At the rev-vdW-DF2 level, PbSiCSn in P3m1, No. 156 (pressurized to 1.5 GPa) shows an atomic volume of 20.9 Å³ per atom.

At the PBEsol level, InB2N3 in Cmc2_1, No. 36 (biaxially strained by +0.75% in the (100) plane) shows an atomic volume of 8.4 Å³ per atom.

At the PBEsol level, GaAlNAs in P3m1, No. 156 (biaxially strained by -1.6% in the (0001) plane) shows an atomic volume of 16.1 Å³ per atom.

At the r2SCAN level, Ba2SrTi3O9 in Cmmm, No. 65 (pressurized to 20 GPa) shows an atomic volume of 11.4 Å³ per atom.

According to PBE, HfTi2Si2 in I4/mmm, No. 139 has an atomic volume of 16.6 Å³ per atom.

At the PBE+D3(BJ) level, SbVTe4 in P-6m2, No. 187 shows an atomic volume of 26.6 Å³ per atom.

According to PBE, MgMnS2 in P-4m2 has an atomic volume of 22.0 Å³ per atom.

At the r2SCAN level, RuCo3Si8 in R-3m, No. 166 shows an atomic volume of 13.1 Å³ per atom.

Experiment gives unstrained TiO2 (P42/mnm) a volume of 10.39 Å³/atom (300 K, diffraction). According to MACE-MPA-0 (machine-learned potential), rutile (TiO2) (biaxially strained by +0.5% in the (001) plane) has an atomic volume of 10.8 Å³ per atom.

When TlSe (I4/mcm) is measured, the volume is 28.02 Å³/atom (diffraction). According to LDA, tetragonal TlSe in I4/mcm, No. 140 has an atomic volume of 26.0 Å³ per atom.

At the PET-OMat-S+D3(BJ) (machine-learned potential) level, InGa3Te2Se2 in P3m1 shows an atomic volume of 28.3 Å³ per atom.

At the SCAN level, In2AlAs2Sb in P3m1, No. 156 (pressurized to 6 GPa) shows an atomic volume of 25.8 Å³ per atom.